Computed values

[HSEsol] CdS (cadmium sulfide) in P6_3/mmc, (11-20) face, 3.8-Å-thick slab: electron affinity (EA) = 4.06 eV [measured: CdS (P63mc): electron affinity = 4.5 eV (approximate value)]
[DFT (LDA)] Li3Ga2 in R-3m, (0001) surface, 13.8 Å film: work function = 4.31 eV
[DFT-r2SCAN] ordered PtGe0.5Si0.5 in Pmc2_1: near-Fermi-level density of states (DOS, window half-width ≈ 0.2 eV) = 0.230 states/eV per atom
[PET-OMAD-S (machine-learned potential)] Ge4PbSi2Sn in I-4: formation energy from the elements = 0.10 eV/atom
[SevenNet-0 (machine-learned potential)] wurtzite cadmium oxide: volume per atom = 17.0 A^3/atom [measured: CdO (Fm-3m): volume = 12.94 Å³/atom (diffraction)]
[DFT-PBE] InN5Sc2Y2 in I4/mmm, (110) face, 9.5-Å-thick slab: electron affinity (EA) = 2.67 eV
[PBE+D3(BJ)] Sb4S3Te3 in Cm, sheet, 1 layer (remark: doubtful): VBM depth below vacuum = 5.78 eV
[DFT-PBE] Ga2AlN3 in P63mc, Pb substituting for Ga (site 1 of 2), 1 in 12: substitution energy E_sub = 4.24 eV
[DFT-HSE06] CsMnSb in P4/nmm, bismuth substituting for antimony (BiSb), 1 out of 8: calculated largest gap near E_F = 1.396 eV, calculated occupied-unoccupied gap = 1.396 eV, net magnetic moment of the simulation cell (spin only) = 0.000 μ_B, maximum atom-resolved spin moment = 4.331 μ_B
[PET-OMAD-S (machine-learned potential)] HfMoN2 in P-6m2, neutral nitrogen monovacancy (VN) (next to 3 Hf and 2 Mo), 32-atom supercell, elemental reference states: formation enthalpy = 2.32 eV
[DFT (LDA)] FeB-type titanium monosilicide in Pnma, (001) face, 5.0-Å-thick slab: near-Fermi-level density of states (DOS, window half-width ≈ 0.2 eV) = 1.173 states/eV per atom
[DFT-r2SCAN] Ru (ruthenium) in Fm-3m, (111) face, 8.7-Å-thick slab: near-Fermi-level density of states (DOS, window half-width ≈ 0.2 eV) = 1.552 states/eV per atom
[DFT-PBEsol] Si2CGe in P3m1, (11-20) surface, 6.9 Å film: VBM depth below vacuum = 4.63 eV
[DFT-r2SCAN] Fe3Al (triiron aluminide) in Fm-3m: near-Fermi-level density of states (DOS, window half-width ≈ 0.2 eV) = 0.913 states/eV per atom, mean Fermi speed = 3.092 10⁵ m/s, spin polarisation in the vicinity of the Fermi level = -61.03 %, maximum atom-resolved spin moment = 2.496 μ_B [measured: ordered moment = 2.14 μB (ordered bcc, for Fe, Fe site with eight Fe neighbours)]
[DFT (LDA)] omega-titanium, tantalum at a substitutional site (TaTi) (11-fold site), 1 out of 36: substitution energy E_sub = 0.31 eV
[DFT-r2SCAN] CrN2Ti in P4/mmm: near-Fermi-level density of states (DOS, window half-width ≈ 0.2 eV) = 0.309 states/eV per atom, mean Fermi speed = 5.968 10⁵ m/s, spin polarisation in the vicinity of the Fermi level = -17.04 %, maximum atom-resolved spin moment = 2.678 μ_B
[rev-vdW-DF2] alpha-tin monosulfide, (110) face, 5.7-Å-thick slab: calculated minimum direct band gap = 1.119 eV [measured: bulk SnS (orthorhombic, Pnma): smallest direct gap = 1.3 eV (approximate)]
[PBE+D3(BJ)] rutile ZnF2 in P42/mnm, (110) surface, 13.6 Å film: electron affinity (EA) = 5.01 eV
[r2SCAN+D3(BJ)-ATM] TiSTe, neutral Te-on-Ti antisite in a sheet, under +3% of biaxial strain in its plane, 36-atom cell, from the pure elements (remark: doubtful: it includes the strain energy of another functional's geometry): formation enthalpy = 4.36 eV
[PBE0@PBE] ordered Bi2S1.5Se1.5 in C2/m, nanosheet, layer count 1: VBM depth below vacuum = 6.83 eV
[HSE06@PBE] AlGa10P12Sb in P1: calculated E_gap = 0.74 eV
[rVV10] ε-ditungsten carbide: near-Fermi-level density of states (DOS, window half-width ≈ 0.4 eV) = 0.557 states/eV per atom
[PBE+D3(BJ)] PtS2 (platinum disulfide) in P-3m1, nanosheet, 2L: VBM depth below vacuum = 5.51 eV
[PET-OMat-S (machine-learned potential)] Al2CuNi in Cm: formation energy from the elements = -0.39 eV/atom
[DFT (LDA)] Ni in Im-3m: near-Fermi-level density of states (DOS, window half-width ≈ 0.4 eV) = 2.113 states/eV per atom, spin polarisation in the vicinity of the Fermi level = -37.11 %, maximum atom-resolved spin moment = 0.427 μ_B [measured: Ni (Fm-3m): ordered moment = 0.62 μB (for Ni, neutron scattering)]
[DFT-PBEsol] 2H-silicon carbide: a-axis length = 3.081 Å, cell length c = 5.057 Å [measured: a = 3.082, c = 5.039 Å (α, hexagonal)]
[DFT-PBE] Sr2CuO3 (distrontium cuprate) in Immm, (001) face, 12.7-Å-thick slab: average nearest-neighbor distance = 2.158 Å, height difference between the highest and lowest nuclei in the film = 10.28 Å, separation of the closest pair of atoms = 1.955 Å
[rev-vdW-DF2] NiPtSi2 in Pm, germanium substituting for silicon (GeSi) (next to 2 Ni, 4 Pt and 5 Si), doped with 16.7% germanium: near-Fermi-level density of states (DOS, window half-width ≈ 0.4 eV) = 0.304 states/eV per atom
[DFT-PBE] GeSiTa in C2, (001) face, 13.3-Å-thick slab: work function = 4.41 eV
[r2SCAN+D3(BJ)] AlBAsSb in R3m, (11-20) surface, 3.9 Å film: calculated minimum direct band gap = 1.586 eV
[MACE-MPA-0 (machine-learned potential)] hexagonal FeTe in P63/mmc, neutral Fe vacancy, 32-atom cell, Te-rich: formation enthalpy = -0.36 eV
[DFT-r2SCAN] Mo4Te3S5 in Cm (remark: doubtful: it includes the strain energy of another functional's geometry): formation energy from the elements = -0.71 eV/atom